Simulation summary

| Formula | Symmetry | Method | Remark | Heat of formation [eV atom⁻¹] | experiment |
|---|---|---|---|---|---|
| NbPtAl | F-43m, No. 216 | RPA@r2SCAN | - | -0.7 | - |
| Cu3Al | I4/mmm, No. 139 | DFT-r2SCAN | - | -0.2 | Cu3Al (phase not stated): formation enthalpy = -16.8 kcal/mol, or -0.182 eV/atom (298 K) |
| KLu2FeO6 | R-3, No. 148 | DFT-r2SCAN | - | -2.5 | - |
| Bi2Te2Se | Immm, No. 71 | vdW-DF-cx | - | -0.2 | Bi2Te2Se (R-3m): formation enthalpy = -0.2106 eV/atom (powder, 298 K, EMF of concentration cells) |
| LaCoIrGe2 | I-4m2, No. 119 | DFT-PBEsol | - | -0.7 | - |
| In4AlP5 | I-4 | DFT-r2SCAN | - | -0.4 | - |
| HfTa2S4Se2 | P-3m1, No. 164 | rVV10 | - | -1.2 | - |
| Hf2ZrS2Se4 | C2/m, No. 12 | rVV10 | - | -1.4 | - |
| KLaIn2I6 | R3, No. 146 | DFT-r2SCAN | - | -1.4 | - |
| ScAlNAs | R3m, No. 160 | PET-OMat-S (machine-learned potential) | - | -0.8 | - |
| CdSn2Se3 | P-3m1, No. 164 | SCAN+rVV10 | - | -0.4 | - |
| Mg2Ge4TeS2Se3 | Cm | DFT-PBEsol | - | -0.5 | - |
| RbBaAs | P6_3/mmc, No. 194 | DFT (LDA) | doubtful: it includes the strain energy of another functional's geometry | -0.9 | - |
| AsRhF6 | R-3, No. 148 | WC | - | -1.7 | - |
| Ca2CoO3 | Immm, No. 71 | DFT-PBEsol | - | -2.3 | - |
| Hf3Sb2 | R-3m | DFT-HSE06 | - | -0.4 | - |
| V2GaN | R-3m, No. 166 | r2SCAN+D3(BJ)-ATM | - | -0.8 | - |
| Zn2Ni3As | R-3m, No. 166 | DFT (LDA) | - | -0.2 | - |
| CuAu2AgIn | P3m1, No. 156 | DFT-PBEsol | - | 0.0 | - |
| HfMo2Si2C5 | R3m | r2SCAN+SOC | - | 0.1 | - |
| W3MoRu2 | Cmmm, No. 65 | r2SCAN+SOC | - | 0.2 | - |
| Cu2In4BiSbTe4 | C222, No. 21 | PET-MAD-S 1.6 (machine-learned potential) | - | -0.3 | - |
| YPd5Te | P4/mmm, No. 123 | WC | - | -0.6 | - |
| Ta2Ti | I4/mmm, No. 139 | DFT-HSE06 | doubtful: it includes the strain energy of another functional's geometry | 0.1 | - |
| VWIrAu | Pmmm, No. 47 | PET-OMat-S (machine-learned potential) | - | 0.0 | - |
| Sc3AlO | Pm-3m, No. 221 | DFT-PBEsol | - | -1.5 | - |
| YInS3 | Pnma, No. 62 | mBEEF | - | -1.4 | - |
| PtRhB2 | I-4m2, No. 119 | DFT-r2SCAN | - | -0.1 | - |
| NbGa | Cmcm, No. 63 | DFT-r2SCAN | - | -0.4 | - |
| AuCuIn2Se4 | I-4, No. 82 | BEEF-vdW | - | -0.4 | - |
| LuTaGe4 | Amm2 | DFT-PBEsol | doubtful: it relaxed to a cell whose proportions differ from the given one's by over 8% | -0.4 | - |
| Ca2HgO3 | R-3m, No. 166 | r2SCAN+D3(BJ)-ATM | - | -2.4 | - |